Crystal	Space group	System	Theory	Remark	Result	measured
TaWRh4Ni2	C2	-	DFT (PBEsol)	-	formation energy per atom -0.4 eV per atom	-
B3P2As	Pmm2	-	HSE06 hybrid DFT	-	computed VBM–CBM gap 1.9 eV	-
FeCo3Ni3	Cm	-	HISS	-	computed VBM–CBM gap 0.0 eV	-
Ruddlesden-Popper Ba2SnO4	I4/mmm	under uniaxial strain of -1% in the [110] direction	r2SCANh	-	strong optical absorption onset E_onset at 10 μm⁻¹ 5.217 eV; reflectance at 589 nm 10.55 %; index of refraction n for 589 nm light 1.962; k at 589 nm 0.000; index of refraction n for 193 nm light 2.412; k at 193 nm 0.431	-
MgTaOs2	P4/mmm	-	vdW-DF	-	density of states N(E) averaged over approximately EF ± 0.2 eV 0.695 states/eV per atom; average band velocity magnitude at EF 4.196 10⁵ m/s	-
HfTiNi2Cu2In2	P-4m2	P-4m2-ordered, unlike-pair fraction 33%	BEEF-vdW	-	computed VBM–CBM gap 0.0 eV	-
SnSiO4	Pmma	-	HSE12s	doubtful: it includes the strain energy of another functional's geometry	ΔE vs. F-43m order 35.75 meV atom⁻¹	-
La8Zn6AlTl	Fmm2	-	DFT (PBEsol)	-	mass density 6.679 g/cm3; mean distance to the closest neighbouring atom 2.799 Å; unit cell dimension a 8.751 Å; b-axis length 9.389 Å; c-axis length 21.00 Å; mean Zn-site bond distance (CN = 2) 2.552 Å	-
FeCo5	Cmmm	-	DFT (PBEsol)	-	incompressibility 235 GPa	-
Pt3AgZn2	P4/mmm	-	DFT-LDA	-	density of states N(E) averaged over approximately EF ± 0.2 eV 0.282 states/eV per atom	-
Ba2Os3O8	C2/m	-	DFT (PBEsol)	-	average volume per atom 15 A^3/atom	-
Pb3SnMgTe5	R3m	under uniaxial strain of -1% in the [11-20] direction	DFT-LDA	-	computed VBM–CBM gap 0.4 eV	-
Ba2PtNiS6	Fm-3m	-	HSE06 hybrid DFT	doubtful: it includes the strain energy of another functional's geometry	formation energy per atom -0.8 eV per atom	-
UNiC2	P4/nmm	-	MACE-MPA-0 (machine-learned potential)	-	average volume per atom 11 A^3/atom	-
Al4GaN5	I-4	-	vdW-DF3-opt1	-	harmonic average of the effective mass of holes over crystal directions 0.620 m_e	-
In3S4	C2/m	-	revTPSS	doubtful: it includes the strain energy of another functional's geometry	E − E(Fd-3m) -15.15 meV atom⁻¹	-
MnRu2Li	R-3m	external pressure of 3 GPa	DFT (PBEsol)	-	unit cell dimension a 4.044 Å; c-axis length 9.888 Å; mass density 9.391 g/cm3; mean distance to the closest neighbouring atom 2.471 Å; smallest first-neighbour distance of manganese 2.471 Å; longest Mn bond length in the first coordination shell 2.476 Å	-
RuAuF6	R-3m	-	DFT (PBEsol)	-	formation energy per atom -1.3 eV per atom	-
Ca4RhSn3	Pmm2	-	SevenNet-l3i5 (machine-learned potential)	-	incompressibility 37 GPa	-
UCoGa	P-62m	under biaxial strain of +2.4% in the (0001) plane, other dimensions fixed	optB88-vdW+SOC	-	magnetization M 0.3 μ_B/atom	unstrained UCoGa (P-62m): saturation moment per atom 0.2167 μB (spontaneous magnetization)
CsIn2P	I41/amd	-	HSE06 hybrid DFT	doubtful: it includes the strain energy of another functional's geometry	formation energy per atom 0.3 eV per atom	-
NaHS	Pmc21	-	DFT (PBEsol)	doubtful	harmonic average of the effective mass of holes over crystal directions 1.665 m_e	-
HfTi2Ga4	Immm	external pressure of 8 GPa	DFT (PBEsol)	-	average volume per atom 15 A^3/atom	-
CrSiO3	Pmma	-	vdW-DF-C09	not the ground state	magnetization M 0.8 μ_B/atom	-